Simulation summary

tetragonal Li2 Mg1 S4 Si1 in I-4, under biaxial strain of +2% in the (001) plane, other dimensions fixed by PBEsol -> conduction-band effective mass 0.51 m₀
orthorhombic Al3 As3 Ga4 N4 in Imm2 by PET-OMat-S (machine-learned potential) -> enthalpy of formation -0.48 eV/atom
cubic Cu1 Ir7 in Fm-3m, biaxial ε∥ = -3%, (001) plane by r2SCAN -> calculated band gap 0.00 eV
tetragonal Au1 Cd2 In1 Se4 in I-42m by r2SCAN -> enthalpy of formation -0.56 eV/atom
monoclinic ordered Hf0.75Zr0.25O2 in Cc by TASK -> direction-averaged hole mass mh (harmonic mean) 1.087 m₀
orthorhombic Hg1 S3 Se1 Zn3 in Amm2 by v2-sregTM -> direction-averaged hole mass mh (harmonic mean) 0.309 m₀
Zn2B2SiO7 in P-421m by HSE06 -> calculated band gap 5.41 eV
tetragonal Ba1 O6 Sr1 Ta1 Zr1 in P4/nmm, shear strain of +2.25% between the [001] and [110] directions by HSE06 -> D(E) averaged from about 0.4 eV below to about 0.4 eV above EF 0.173 states/eV per atom, energy difference ΔE with respect to the unstrained lattice 1.614 meV atom⁻¹, shearing stress 1.613 GPa
tetragonal Au2 Ga1 Ti1 in P4/mmm by r2SCAN-L -> D(E) averaged from about 0.2 eV below to about 0.2 eV above EF 0.575 states/eV per atom, Fermi velocity averaged over the Fermi surface 5.319 10⁵ m/s, spin polarization near EF 8.13 %, largest local spin magnetic moment μ_spin 0.751 μ_B
orthorhombic Ge1 Ru1 in Pnma by PBEsol+DMFT -> largest long-lived d-shell local moment in the paramagnetic state 0.140 μ_B, maximum equal-time d-shell moment 1.468 μ_B, QP mass enhancement 1.181
orthorhombic Se8 Ta1 W3 in Imm2 by WC -> D(E) averaged from about 0.4 eV below to about 0.4 eV above EF 0.280 states/eV per atom
rhombohedral Co3 Mo2 Ru1 in R-3m by r2SCAN -> calculated density 10.06 g/cm³, mean nearest-neighbor separation 2.500 Å, unit-cell parameter a 4.701 Å, lattice parameter c 12.15 Å, mean distance d_avg of the 16 nearest atoms from the Mo site 2.840 Å
CSe2 in Pbcn by TASK -> calculated band gap 3.12 eV
wurtzite zinc telluride, +2% uniaxial deformation along [11-20], cell otherwise fixed by GLLB-SC -> conduction-band effective mass 0.09 m₀; vs observed: unstrained ZnTe (cubic (Td), F-43m): electron mass = 0.12 m_e (single crystal)
trigonal Cd6 Hg2 S7 Se1 in P3m1 by PET-OMAD-S (machine-learned potential) -> mean atomic volume 25.3 Å^3/atom
tetragonal Cr1 Fe1 P2 Sr1 in I-4m2 by r2SCAN+SOC -> D(E) averaged from about 0.2 eV below to about 0.2 eV above EF 0.482 states/eV per atom, largest local spin magnetic moment μ_spin 2.127 μ_B, maximum absolute site-resolved orbital moment m_orb 0.042 μ_B
monoclinic Co2 Ni2 Pd1 Pt5 in P2/m by r2SCAN (remark: without LO-TO splitting) -> highest Γ-point phonon frequency 245 cm-1
orthorhombic lanthanum indium oxide, biaxial ε∥ = +2.4%, (001) plane by PBEsol -> mean atomic volume 14.2 Å^3/atom; vs observed: unstrained LaInO3 (Pnma): volume = 13.97 Å³/atom (295 K, diffraction)
Ag2CdZrSSe3 in Amm2 by MACE-MPA-0 (machine-learned potential) -> enthalpy of formation -0.58 eV/atom
trigonal Mo3 Nb4 W2 in P-3m1 by vdW-DF-C09 -> calculated band gap 0.00 eV
trigonal Ge2 O6 Ti1 in P-31m, fixed ZrGe2O6 cell by PBEsol -> GH 109.5 GPa, VRH Young's modulus 266.4 GPa, stiffness matrix element C11 323.6 GPa, stiffness matrix element C12 117.6 GPa, stiffness matrix element C13 73.89 GPa
hexagonal O2 Sc3 Sn1 in P63/mmc, shear strain of +0.75% between the [0001] and [1-100] directions by PBEsol -> calculated band gap 0.00 eV
RuCuAl3 in I4mm by PBEsol+DMFT -> largest long-lived d-shell local moment in the paramagnetic state 0.080 μ_B, maximum equal-time d-shell moment 1.368 μ_B, QP mass enhancement 1.040
Ag10Te4SeS in C2, at 3 GPa by PBEsol -> D(E) averaged from about 0.4 eV below to about 0.4 eV above EF 0.334 states/eV per atom
tetragonal Cu1 Zr2 in I4/mmm by vdW-DF2 -> D(E) averaged from about 0.2 eV below to about 0.2 eV above EF 0.689 states/eV per atom, Fermi velocity averaged over the Fermi surface 3.735 10⁵ m/s
orthorhombic gallium orthovanadate (GaVO4) in Pnc2 by mBEEF -> enthalpy of formation -2.26 eV/atom
orthorhombic Cd1 Se1 Zr3 in Cmcm by r2SCAN -> calculated density 6.918 g/cm³, mean nearest-neighbor separation 2.698 Å, unit-cell parameter a 3.489 Å, cell length b 12.92 Å, lattice parameter c 9.905 Å, mean distance d_avg of the 6 nearest atoms from the Se site 2.654 Å
CrMnRh4Al2 in P4/mmm by PBEsol -> bulk modulus K 216 GPa
rhombohedral As1 Ba2 Ge1 Pd6 in R-3m by PBEsol -> D(E) averaged from about 0.2 eV below to about 0.2 eV above EF 0.413 states/eV per atom, GH 26.09 GPa, VRH Young's modulus 71.87 GPa, stiffness matrix element C11 147.6 GPa, stiffness matrix element C12 74.40 GPa, stiffness matrix element C13 76.19 GPa
orthorhombic Al1 Pb1 Pd6 in Amm2 by PBEsol -> mean atomic volume 15.4 Å^3/atom
orthorhombic Ge2 Nb1 Si2 Ti1 in F222 by PET-OMat-S (machine-learned potential) -> mean atomic volume 15.4 Å^3/atom
cubic La1 Pd5 in F-43m by r2SCAN+SOC -> calculated band gap 0.00 eV